Simulation summary

γ-TeO2 / PBE0@PBE / calculated smallest direct gap 5.072 eV [measured: TeO2 (alpha-TeO2 (paratellurite), P41212): smallest direct gap 3.79 eV (powder, diffuse reflectance spectroscopy)]
Sr2SnTiO6 in #87, -1.5% biaxial strain in the (100) plane / PBE0 / calculated band gap 5.6 eV
Y2PCl3 in #123 / MACE-MPA-0 (machine-learned potential) / elastic constant C44 13.97 GPa
Mn2SSe in #166, spins alternating (0001) planes / DFT (PBE) / density 5.054 g/cm³ / mean distance to the nearest neighbour 2.596 Å
CdHgZnTe3 in #44 / DFT (PBEsol) (remark: doubtful: the gap is so narrow that the bands may be inverted) / hole mass (harmonic mean over directions) 0.070 m_e
Hg2AsI in #156 / TPSS / density of states within about 0.2 eV of the Fermi level 0.291 states/eV per atom / mean Fermi velocity 6.764 10⁵ m/s
CsCl-type RbCl, -1% biaxial strain in the (110) plane / DFT (PBE) / volume 32 Å³/atom [measured: unstrained RbCl (Fm-3m): volume 35.63 Å³/atom (diffraction)]
B1 ZnO, -2% biaxial strain in the (110) plane / SevenNet-l3i5 (machine-learned potential) / volume 10 Å³/atom [measured: unstrained ZnO (P63mc): volume 11.90 Å³/atom (298 K, diffraction)]
Li3VTe3S in R3m / hybrid DFT (HSE06) / calculated band gap 1.7 eV
t-ZrO2, +4.5% shear strain between [001] and [100] / DFT (PBE) / lowest optical phonon at the zone centre (negative if imaginary) 82.32 cm⁻¹
Sr2CaF6 in #71, +1.2% biaxial strain in the (001) plane / DFT (PBEsol) / energy relative to the unstrained cell 1.715 meV/atom / mean in-plane stress, positive in tension 1.517 GPa
Tl6Sb5Bi in P-4m2, -1% uniaxial strain along [100] / DFT (PBE) / volume 40 Å³/atom
AlSc2N3 in C2/m, C2/m order with 50% unlike pairs / DFT (LDA) / formation energy -2.2 eV/atom
Bi2FeAlO6 in #146, +3% biaxial strain in the (0001) plane, other dimensions held / PBEsol0 (remark: not the ground state) / calculated band gap 3.8 eV
FePtSb in P-62m / DFT (PBE) / magnetic moment 0.9 μB/atom
GeSi3 in #42, -2% biaxial strain in the (100) plane / DFT (LDA) / volume 21 Å³/atom